First-principles data

We ran BLYP on Pd5CoSn2 (Pmm2) (at 2.5 GPa) and found that its density of states at the Fermi level is 0.624 states/eV per atom, its spin polarisation near the Fermi level is -40.70 % and its largest spin moment on one atom is 1.610 μB.
In experiments on unstrained SnO2 (P42/mnm), the volume is 11.97 Å³/atom (diffraction). We ran rigid-ion Morse (force field) on rutile SnO$_2$ (+2% biaxial strain in the (110) plane) and found that its volume is 12.3 Å³ per atom.
We ran GGA-PBEsol on TeSe$_5$ (C2) (+1.5% biaxial strain in the (010) plane, other dimensions held) and found that its mean distance to the nearest neighbour is 2.487 Å, its shortest distance from Se to its first shell of neighbours is 2.438 Å and its longest distance from Se to its first shell of neighbours is 2.666 Å.
Measurements on MgCd (Pmma) find a = 5 Å (oP4, on the paper's own axes). We ran GGA-PBEsol on B19 Mg$_{0.5}$Cd$_{0.5}$ and found that its lattice constant a is 4.923 Å, its lattice constant b is 3.205 Å, its lattice constant c is 5.187 Å, its density is 5.547 g/cm³ and its mean distance to the nearest neighbour is 3.017 Å.
When Pb$_3$ZrTi$_2$O$_9$ (P4mm) is calculated with SevenNet-0 (machine-learned potential), the shear modulus (Hill average) is 31.96 GPa, the Young's modulus (Hill average) is 81.23 GPa, the elastic constant C11 is 179.9 GPa, the elastic constant C12 is 78.28 GPa, the elastic constant C13 is 53.63 GPa and the elastic constant C33 is 37.34 GPa.
When Zr$_2$Ta$_3$ (R$\bar{3}$m) is calculated with EAM (force field), the volume is 19.8 Å³ per atom.
We ran GW (G₀W₀@PBE) on AuScSn2O6 (Pmm2) (at 7.5 GPa) and found that its calculated band gap is 1.12 eV.
We ran GGA-PBEsol on ordered Ge$_{2.5}$Sn$_{0.5}$N$_4$ (Pm) (+1% biaxial strain in the (100) plane) and found that its hole mass (harmonic mean over directions) is 1.595 m_e.